First-principles data

K5Ni2F11 (P4mm) was studied in r2SCAN+U, where its formation energy equals -2.54 eV/atom.

Within r2SCAN, MnCu$_{2}$Zn (F$\bar{4}$3m) is found to have a density of 8.08 g/cm³, a cohesive energy of 3.17 eV/atom and a states at Fermi level of 0.41 per eV per atom.

Within r2SCAN, YHf$_{3}$N$_{4}$ (P6$_{3}$/mmc) is found to have a formation energy of -1.93 eV/atom.

Within r2SCAN+U, CaMnTc₂O₆ (Pc) is found to have a volume of 11.4 Å³/atom.

VCoOsZn (P4/nmm) was studied in r2SCAN, where its formation energy equals -0.17 eV/atom.

Within r2SCAN+rVV10, Al(OH)2F (P21/c) is found to have a density of 2.89 g/cm³, an energy above competing phases of -17 meV/atom and a cohesive energy of 4.88 eV/atom. When Al(OH)2F (P21/c) is measured, the density is 2.81 g/cm³ (zharchikhite, single crystal, measured specific gravity).

Within an optimally tuned hybrid (PBE-based, with a spin-orbit correction), Sr$_{2}$ZnO$_{2}$Cl$_{2}$ (I4/mmm) is found to have a calculated excess of the least direct gap over the band gap, by the optimally tuned hybrid of 1.74 eV.

β-BiKP₂Se₆ was studied in PBE, where its density equals 4.44 g/cm³, its energy above competing phases equals -22 meV/atom and its cohesive energy equals 3.02 eV/atom.

TlCu3S2 (C2/m) was studied in HSE06, where its calculated band gap equals 1.16 eV.

lithium metatantalate (Pnna) was studied in r2SCAN, where its net magnetic moment equals 0.00 μB/atom.

Within HSE06, Li2Y2CdTe5 (P3m1) is found to have a calculated band gap of 1.14 eV.

Within r2SCAN, CsLi$_{5}$S$_{3}$ (Cmcm) is found to have a formation energy of -1.42 eV/atom.

Within r2SCAN, Sr$_{3}$PCl$_{3}$ (Pm$\bar{3}$m) is found to have a volume of 31.2 Å³/atom.

CsRbSe (P4$_{1}$) was studied in HSE06, where its calculated least direct gap equals 2.22 eV.

Within HSEsol, Sr2Br3 (R3) is found to have a calculated least direct gap of 1.50 eV, a density of 3.73 g/cm³ and an energy above competing phases of 82 meV/atom.

LiCaBN$_{2}$ (P4/nmm) was studied in r2SCAN+rVV10, where its calculated least direct gap equals 2.63 eV.

Within PBE against the same structure, alpha-NaFeO2-type SrHfN$_{2}$ (R$\bar{3}$m) (compare: structure) is found to have an energy in PBE above the lower structure in its try's report of 25 meV per atom.

Within r2SCAN, ZrPd$_{4}$Cd$_{3}$ (Im$\bar{3}$m) is found to have a calculated band gap of 0.00 eV.

Li$_{3}$Co$_{4}$Cr$_{3}$O$_{10}$ (C2) was studied in r2SCAN+U, where its volume equals 9.0 Å³/atom.

Within r2SCANh, Hg$_{2}$Te$_{2}$O$_{7}$ (Imm2) is found to have a volume of 13.6 Å³/atom. In experiments on Hg2Te2O7 (C2/c), the volume is 13.35 Å³/atom (diffraction).

Within PBE, DyPtAuIn (P4$_{2}$/mmc) is found to have a volume of 20.6 Å³/atom.

Within r2SCAN, BaH(NH$_{2}$) (C2/m) is found to have a calculated least direct gap of 3.30 eV.

Within HSE06, Lu$_{2}$AuO$_{2}$Br$_{3}$ (P2$_{1}$/m) is found to have a calculated least direct gap of 2.78 eV.

LiMnInS$_{3}$ (R3m) was studied in r2SCAN, where its volume equals 19.7 Å³/atom.